Computed values

## Co (space group Fm-3m)
GGA-PBE results
c11: 298.9 GPa
c12: 172.9 GPa
c44: 147.3 GPa
VRH Poisson's ratio: 0.290
longitudinal acoustic velocity (polycrystalline average): 6.301 km s⁻¹
transverse sound velocity v_t of the polycrystalline aggregate: 3.424 km s⁻¹
observed: C11 225 GPa (298 K), C12 160 GPa (298 K), C44 92 GPa (298 K), Poisson's ratio 0.337 (β (fcc), 298 K); Co (P63/mmc): longitudinal speed of sound 5.88 km/s (293 K), transverse speed of sound 3000 m/s, or 3 km/s

## SrPt₂As₂ (space group No. 129), uniaxial [100] strain of +0.75%
GGA-PBE results
average volume per atom: 20.6 Å³ per atom

## MgCdPCl (space group No. 25)
RPBE results
average volume per atom: 28.9 Å³ per atom

## SnGe2SiO8 (space group Cmm2)
GGA-PBEsol results
formation energy per atom: -1.94 eV/atom

## moncheite (PtTe₂)
PBE+D3(BJ) results
average volume per atom: 24.1 Å³ per atom
observed: volume 24.43 Å³/atom (diffraction)

## ordered AlP₀.₅As₀.₅ (space group No. 8), uniaxial [100] strain of +1%
GGA-PBE results
E(ε) − E(0): 0.896 meV atom⁻¹
σ (uniaxial, tension positive): 1.271 GPa

## AlN (space group Fm-3m), -3% biaxial strain in the (001) plane, other dimensions held
GGA-PBEsol results
E(ε) − E(0): 32.37 meV atom⁻¹
mean in-plane normal stress in the tension-positive convention: -22.93 GPa

## LaB₆ (space group No. 221)
BLYP results
compression modulus: 165 GPa
observed: bulk modulus 164 GPa (CaB6 type)

## ordered AgAl₀.₅Ga₀.₅Se₂ (space group No. 121)
r²SCAN results
remark: doubtful: it includes the strain energy of another functional's geometry
relative energy vs. I4̄ ordering: 35.95 meV atom⁻¹

## Sn₃N₄ (space group No. 220)
MACE-MPA-0 (machine-learned potential) results
average volume per atom: 15.5 Å³ per atom

## AuAlO₂ (space group No. 160), under 4.5 GPa
GGA-PBE results
average volume per atom: 11.1 Å³ per atom

## Zr2SiAs (space group Pmn21)
PBE+rVV10L results
density of states N(E) averaged over approximately E_F ± 0.2 eV: 0.457 states/eV per atom

## corundum-type In₂O₃ (space group No. 167), ε_biax = +3.6% in the (0001) plane, all other strains zero
GGA-PBE results
min. optical phonon freq. at Γ (imag. as negative): 104.6 cm⁻¹

## SnSiO4 (space group P-421m)
GGA-PBEsol results
remark: doubtful: it includes the strain energy of another functional's geometry
formation energy per atom: -2.14 eV/atom

## ordered W₀.₅Mo₀.₅Se₀.₂₅S₁.₇₅ (space group No. 8), ε_biax = +3% in the (100) plane, all other strains zero
PBE+D3(BJ) results
average distance from each atom to its closest neighbor: 2.435 Å
min. W–1NN distance: 2.419 Å
longest W–neighbour distance in the first coordination sphere: 2.550 Å

## BiTaTe₄ (space group No. 187)
LAK results
density of states N(E) averaged over approximately E_F ± 0.2 eV: 0.799 states/eV per atom

## SiO₂ (space group No. 139), uniaxial [100] strain of -1%
SCAN results
calculated VBM–CBM gap: 6.00 eV
observed: unstrained SiO2 (phase not stated): band gap 9.1 eV (298 K)

## ordered Mg₀.₃₇₅Zn₀.₆₂₅O (space group No. 156), [112̄0]–[0001] shear strain: +3%
GGA-PBEsol results
m_e*: 0.23 mₑ

## Pd3Bi2S2 (space group R-3m), +1.2% shear strain between [0001] and [1-100]
GGA-PBEsol results
density of states N(E) averaged over approximately E_F ± 0.2 eV: 0.448 states/eV per atom
E(ε) − E(0): 0.310 meV atom⁻¹
τ: 0.411 GPa

## CuGaW2O8 (space group C2/c), +1% biaxial strain in the (100) plane
PBE0 results
calculated VBM–CBM gap: 2.47 eV

## Hf₃Mo₃CN₅ (space group No. 10)
PET-MAD-S 1.6 (machine-learned potential) results
G_H: 84.17 GPa
Young's modulus E in the Hill approximation: 227.2 GPa
VRH Poisson's ratio: 0.349
longitudinal acoustic velocity (polycrystalline average): 5.645 km s⁻¹
transverse sound velocity v_t of the polycrystalline aggregate: 2.716 km s⁻¹
θ_D from the mean sound velocity: 409.0 K

## Al₂S₃ (space group No. 148), constrained to the Cr₂S₃ lattice
HSE03 results
calculated smallest direct gap: 3.131 eV
observed: unstrained Al2S3 (α, P61): band gap 4.1 eV (300 K)

## ordered Sn₀.₁₂₅Si₀.₈₇₅ (space group No. 215)
GGA-PBE results
average volume per atom: 22.1 Å³ per atom

## LiFeTiO₄ (space group No. 5)
PBEsol+U results
highest spin moment of any atom: 3.821 Bohr magnetons

## Bi3As (space group Cm)
GGA-PBE results
remark: doubtful
density of states N(E) averaged over approximately E_F ± 0.2 eV: 0.082 states/eV per atom

## Cr₃WMo₂N₆ (space group No. 8), uniaxial [010] strain of -1%
GGA-PBEsol results
calculated VBM–CBM gap: 0.00 eV

## ordered Ga₀.₂₅Al₀.₇₅P₀.₇₅As₀.₂₅ (space group No. 160), uniaxial [0001] strain of +2%
LDA results
directionally averaged hole effective mass (harmonic mean): 0.285 mₑ

## BiFeO3 (space group R3c), -0.5% biaxial strain in the (0001) plane
WC results
remark: not the ground state
density of states N(E) averaged over approximately E_F ± 0.2 eV: 0.605 states/eV per atom
spin polarization P close to the Fermi level: -63.93 %
highest spin moment of any atom: 2.702 Bohr magnetons
observed: BiFeO3 (R3c): ordered moment 3.9 μB (for Fe, give or take 0.2, including the spin that spreads onto neighbouring oxygen, at 5 K, by inelastic neutron scattering, on a single crystal)

## Sb₂V₂P₃Cl₃ (space group No. 25), under 0.5 GPa
AM05 results
net spin moment: 0.38 μB/atom

## TiTa2C3 (space group Cmcm)
PET-OMat-S (machine-learned potential) results
formation energy per atom: -0.78 eV/atom

## SnTe₂O₆ (space group No. 205)
GGA-PBE results
D_calc: 4.864 g cm⁻³
average distance from each atom to its closest neighbor: 1.907 Å
lattice parameter along the a axis: 8.625 Å
average nearest-neighbor distance at the 3-coordinate Te site: 1.887 Å

## Sb₂Te₃, two-dimensional (2D) nanosheet
GGA-PBE results
calculated VBM–CBM gap: 0.74 eV